Calculated properties

crystal; symmetry; case; functional; remark; calculated direct gap Eg,dir [eV]; lab value
RbBa2TaO5; Immm, No. 71; +0.8% biaxial strain in the (010) plane; r2SCANh; -; 4.513; -
CdP2; Pna21, No. 33; -; DSH; -; 2.452; CdP2 (P43212): band gap 2.02 eV (single crystal, 293 K)
RbHgAuS2; Cmme, No. 67; -; r2SCAN; -; 2.029; -
Tl2GeSeTe; P21/m, No. 11; -; r2SCAN; -; 0.772; -
Ag2HgSiSSe3; Cm, No. 8; -; HSE06; -; 1.190; -
Mg3HgTe4; P-43m, No. 215; -; RS-DDH+SOC; -; 1.882; -
LiBa2AgP2; P-6m2; on the lattice of LiBa2AgAs2; WC; doubtful: the result may owe much to the strain of another method's geometry; 0.493; -
CdHg2ZnS4; Cm, No. 8; -; evGW@r2SCAN; -; 1.378; -
Tl2SeSO5; P1, No. 1; -; LDA; -; 3.204; -
Si3GeTe4I4; P1, No. 1; -2.25% biaxial strain in the (010) plane, other dimensions held; rVV10; -; 0.303; -
MoCl6; P-31m, No. 162; at 1.5 GPa; HSE06+D3; -; 1.818; -
ScGaAlN3; Imm2, No. 44; at 7.5 GPa; WC; -; 2.066; -
GaSnSb; P-3m1, No. 164; -; r2SCAN+SOC; doubtful: the gap is so narrow that the bands may be crossed or inverted; 0.028; -
Cu3AlGa2O6; C2/m; -; GW (G₀W₀@r2SCAN); -; 2.719; -
CdS; P42/mnm, No. 136; -; HSE06; -; 2.295; CdS (wurtzite, P63mc): band gap 2.5 eV
MgCdZn2S4; I-42m, No. 121; +1.5% uniaxial strain along [110], other dimensions held; r2SCAN+D3(BJ); -; 2.523; -